When trigonal Sr₃WCr₂MnCu₂ in P3̄m1, No. 164 is calculated with r2SCAN, the average volume per atom is 26.4 Å³/atom.
We ran r2SCAN+rVV10 on monoclinic SnVO₃F in P2₁/c, No. 14 and found that its average volume per atom is 11.5 Å³/atom.
We ran r2SCAN on tetragonal HfMnSn₂ in I4/mmm, No. 139 and found that its average volume per atom is 20.8 Å³/atom.
When FeSnSe3 in C222 is calculated with r2SCAN+rVV10, the average volume per atom is 26.4 Å³/atom.
We ran r2SCAN on cubic TiCo₂Pt in Fm3̄m, No. 225 and found that its average volume per atom is 13.4 Å³/atom.
When tetragonal Nb₂MoTe₄ in I4/mmm, No. 139 is calculated with r2SCAN+rVV10, the average volume per atom is 23.9 Å³/atom.
We ran r2SCAN on monoclinic ScRu₃Ge in P2₁/m, No. 11 and found that its average volume per atom is 15.6 Å³/atom.
When orthorhombic Fe₂Ga₂Te₅ in Pmmn, No. 59 is calculated with r2SCAN+rVV10, the average volume per atom is 29.2 Å³/atom.
We ran r2SCAN on monoclinic LiFe₂Pd₃Al₆ in C2/m, No. 12 and found that its average volume per atom is 13.5 Å³/atom.
We ran r2SCAN on Ga2N in I-42d and found that its average volume per atom is 13.7 Å³/atom.
When InF3 in P6322 (no spin) is calculated with r2SCAN, the average volume per atom is 14.2 Å³/atom. When InF3 (R-3c) is measured, the volume is 15.19 Å³/atom (diffraction).
We ran r2SCAN on orthorhombic Ru₃O₄ in Pmn2₁, No. 31 and found that its average volume per atom is 11.0 Å³/atom.
When triclinic Cu₂Hg₂O₅ in P1̄, No. 2 is calculated with r2SCAN+rVV10, the average volume per atom is 12.0 Å³/atom.
We ran r2SCAN+rVV10 on monoclinic GeTa₂Te₄ in P2₁/c, No. 14 (spin polarization neglected) and found that its average volume per atom is 26.4 Å³/atom.
We ran r2SCAN+U+rVV10 on monoclinic VSbO₄Se in P2₁, No. 4 and found that its average volume per atom is 14.0 Å³/atom.
When hexagonal Zn₃In₂N₄ in P6₃/mmc, No. 194 is calculated with r2SCAN, the average volume per atom is 13.5 Å³/atom.
When Hf2Ti5 in R-3m is calculated with r2SCAN, the average volume per atom is 19.0 Å³/atom.
We ran r2SCAN on trigonal MgSi₅ in P31m, No. 157 and found that its average volume per atom is 20.0 Å³/atom.
When ThCr2Si2-type SrCo₂Si₂ is calculated with r2SCAN, the average volume per atom is 16.5 Å³/atom.
When rhombohedral Mn₃WO₆ in R3̄, No. 148 is calculated with r2SCAN+U, the average volume per atom is 11.9 Å³/atom. In the lab, it shows a volume of 11.96 Å³/atom (diffraction).
When monoclinic PrZn₃MnN₄ in P2₁/m, No. 11 is calculated with r2SCAN, the average volume per atom is 12.5 Å³/atom.
We ran r2SCAN on trigonal FeHgSn₂ in P3̄m1, No. 164 and found that its average volume per atom is 22.8 Å³/atom.
When monoclinic Ni₂TaO₄ in P2/m, No. 10 is calculated with r2SCAN+U, the average volume per atom is 13.2 Å³/atom.
When monoclinic KFeSiO₄ in Cc, No. 9 is calculated with r2SCAN+U, the average volume per atom is 15.2 Å³/atom.
We ran r2SCAN+U on monoclinic PtAu₂CrO₆ in P2/m, No. 10 and found that its average volume per atom is 11.7 Å³/atom.
When orthorhombic Pa₂CrSi₂ in Pbam, No. 55 (spin polarization neglected) is calculated with r2SCAN, the average volume per atom is 18.5 Å³/atom.
When tetragonal Hf₄CrC₅ in I4/m, No. 87 is calculated with r2SCAN, the average volume per atom is 11.9 Å³/atom.
When monoclinic Nb₂MoO₆ in P2/c, No. 13 is calculated with r2SCAN+U, the average volume per atom is 11.9 Å³/atom.
When VO2 in Pmma is calculated with HSE06, the average volume per atom is 9.7 Å³/atom. In the lab, VO2 (P21/c) shows a volume of 9.84 Å³/atom (diffraction).
We ran r2SCAN on cubic ScFeIr₂ in Fm3̄m, No. 225 and found that its average volume per atom is 15.0 Å³/atom.
When orthorhombic chromium(III) phosphide in Pnma, No. 62 is calculated with r2SCAN, the average volume per atom is 13.9 Å³/atom. When it is measured, the volume is 12.47 Å³/atom (diffraction).
When trigonal CaGe₂Bi₂ in P3̄, No. 147 is calculated with r2SCAN, the average volume per atom is 29.7 Å³/atom.